{"formula": "Hf₃FePt₁₂ intermetallic", "sg": "P4/mmm", "case": "neutral Pt vacancy (V(Pt)) (site 5 of 5), supercell size: 32 atoms", "xc": "r2SCAN+rVV10", "D(E) averaged from about 0.4 eV below to about 0.4 eV above EF [states/eV per atom]": 0.370, "spin polarisation in the vicinity of the Fermi level [%]": -16.48, "M_tot per cell [Bohr magnetons]": 9.739, "largest atomic spin magnetic moment [Bohr magnetons]": 3.696}
{"formula": "vanadium tungsten nitride (V₂W₃N₅)", "sg": "P6̄m2", "case": "neutral vanadium vacancy (Vac(V)), 40-atom cell, μi = μi(pure element)", "xc": "HSE", "remark": "doubtful: it includes the strain energy of another functional's geometry", "ΔEf [eV]": 3.22}
{"formula": "Y₆C₂PS₃", "sg": "C2/m", "case": "(010) slab, 5.6 Å thick film", "xc": "vdW-DF2", "remark": "doubtful: it includes the strain energy of another functional's geometry", "E_surf [J/m²]": 1.83}
{"formula": "Ti2Sn3S4Se6", "sg": "Cm", "xc": "PET-OMat-S+D3(BJ) (machine-learned potential)", "remark": "without LO-TO splitting", "top zone-centre optical mode [cm⁻¹]": 318}
{"formula": "Ca2IrO4", "sg": "Cmmm", "case": "neutral Ca vacancy, 28-atom cell, from the pure elements", "xc": "MS-B86bl", "remark": "doubtful: it includes the strain energy of another functional's geometry", "ΔEf [eV]": 5.63}
{"formula": "Ca₂Ag intermetallic", "case": "(101̄0)-oriented slab, with a thickness of about 7 Å", "xc": "GGA-PBEsol", "WF [eV]": 2.79}
{"formula": "Ru₃PtNi₂ intermetallic", "sg": "Pmma", "case": "(100) slab, 5.6 Å thick film", "xc": "SOGGA", "D(E) averaged from about 0.2 eV below to about 0.2 eV above EF [states/eV per atom]": 1.630}
{"formula": "K3HSe2O8", "sg": "C2/m", "xc": "HSE", "V/N [Å³ per atom]": 16.3, "observed": "K3HSe2O8 (C2/c): volume = 15.53 Å³/atom (diffraction)"}